First-principles data

We ran PBEsol on BiSc4Ag2AsSe4 [C222, #21] (remark: doubtful) and found that its mh* (harmonic average over directions) is 3.815 m_0. When zirconium tantalum aluminum carbide (ZrTaAlC) [P63mc, #186] is calculated with PBEsol, the resistivity ρ at 300 K is 16.8 micro-ohm cm. When magnesium mercury sulfide (Mg3HgS4) [Cmmm, #65] (+1.8% shear deformation between [100] and [010]) is calculated with HSE06, the lowest optical phonon frequency at Γ (imaginary shown as negative) is 61.93 cm⁻¹. When HgSbP [Cm, #8] (uniaxial strain ε = +0.8% along [010]) is calculated with rVV10, the volume per atom is 29.2 Å³ per atom. We ran PBEsol on titanium arsenide (TiAs) [P-6m2, #187] (-3% (0001) biaxial strain) and found that its N(E) within ~0.2 eV of EF is 0.902 states/eV per atom, its Fermi velocity averaged over the Fermi surface is 2.518 10⁵ m/s, its spin polarization near the Fermi level is -27.16 %, its maximum local spin moment is 0.456 Bohr magnetons, its E_strain is 16.20 meV atom⁻¹ and its average in-plane stress (σxx + σyy)/2 (tensile > 0) is -4.960 GPa. We ran AM05 on yttrium zirconium nitride (YZr2N3) [I4/mmm, #139] (+0.5% (001) biaxial strain) and found that its volume per atom is 12.6 Å³ per atom. We ran PBEsol on calcium lanthanum niobium oxide (Ca2LaNbO6) [R3, #146] (-1% (0001) biaxial strain) and found that its volume per atom is 14.0 Å³ per atom. We ran EAM (force field) on β1-Cu3Al [Fm-3m] (-1.5% uniaxial strain along [111]) (remark: without LO-TO splitting) and found that its highest-frequency Γ mode without LO–TO splitting is 432 cm⁻¹. When cadmium indium sulfide (CdIn2S4) [P-42m, #111] is calculated with PBEsol, the volume per atom is 25.2 Å³ per atom. As measured, CdIn2S4 (Fd-3m) has a volume of 22.48 Å³/atom (diffraction). When alpha-Li2O ((110) plane strained biaxially by -4.5%, remaining dimensions unchanged) is calculated with HSE06+BSE, the lowest direct exciton binding energy is 1.022 eV, the energy of the first bright exciton is 6.774 eV and the RI at 589 nm (incl. excitons) is 1.808. As measured, unstrained Li2O (cubic, Fm-3m) has a refractive index of 1.644 (at 589 nm, 298 K). When the Ir-Rh-Cd-Pb compound IrRhCdPb [F-43m, #216] (constrained to the IrRhCdGa lattice) is calculated with PET-OMat-S (machine-learned potential), the lowest optical phonon frequency at Γ (imaginary shown as negative) is 147.7 cm⁻¹. When Y3Mg2Al [P4/mmm] is calculated with HSE06, the calculated energy band gap is 0.00 eV. When orthorhombic ScLaO3 (uniaxial strain ε = -1.2% along [010]) is calculated with PBEsol, the E_strain is 1.235 meV atom⁻¹ and the σ (uniaxial, tension positive) is -2.552 GPa. When Au5In [C2/m] is calculated with PET-OMat-S (machine-learned potential), the arithmetic mean of the Voigt and Reuss shear moduli is 11.09 GPa, the E_VRH is 32.24 GPa, the ν (Hill average) is 0.453, the longitudinal wave velocity of the polycrystalline aggregate is 2.811 km/s, the polycrystalline transverse sound velocity is 0.823 km/s and the θD from elastic constants is 105.4 K. We ran rVV10 on WHfS2Se2 [R3m] and found that its volume per atom is 21.8 Å³ per atom. When AlBNSb [Pmm2, #25] is calculated with r2SCAN, the density ρ is 4.971 g/cm3, the average nearest-neighbor distance is 1.892 angstrom, the lattice parameter a is 2.769 angstrom, the lattice constant b is 3.780 angstrom, the lattice constant c is 5.540 angstrom and the average distance from the Sb site to its 2 nearest neighbors is 2.424 angstrom.